DFT results

GeSi (P3112, No. 151) / HSE / calculated bandgap energy: 1.94 eV [experiment: Si0.5Ge0.5 (alloy, amorphous): optical gap = 1.45 eV (film, hydrogenated a-Si,Ge:H, about 50 at.% Ge, glow discharge, Tauc plot)]
BeGeN2 (P-4m2), start: r²SCAN / GW (G0W0@r2SCAN) / calculated bandgap energy: 4.92 eV [experiment: BeGeN2 (Pmc21): band gap = 4.9 eV (powder, diffuse reflectance)]
Zn8Se7S (F-43m) / HSE / calculated bandgap energy: 2.39 eV
AlRhO3 (R3c, No. 161) / HSE / calculated bandgap energy: 3.61 eV
ferroelectric BaAl2O4 / HSE / calculated bandgap energy: 5.80 eV [experiment: optical gap = 6.5 eV (roughly, at 10 K, by ultraviolet excitation spectroscopy, on a powder)]
YBiZrO5 (R3m, No. 160) / HSE / calculated bandgap energy: 4.49 eV
ilmenite-type ZnSiO3 / HSE / calculated bandgap energy: 5.94 eV
(NO2)BiF6 (Cmmm, No. 65) / HSE / calculated bandgap energy: 5.07 eV
ZnReO3 (R32, No. 155) / HSE / calculated bandgap energy: 2.59 eV
YMgScS4 (Imma, No. 74) / HSE / calculated bandgap energy: 2.68 eV
HgP4 (R-3m, No. 166) / HSE06+D3 / calculated bandgap energy: 0.47 eV
chalcopyrite BeGeP2 / evGW0 / calculated bandgap energy: 1.89 eV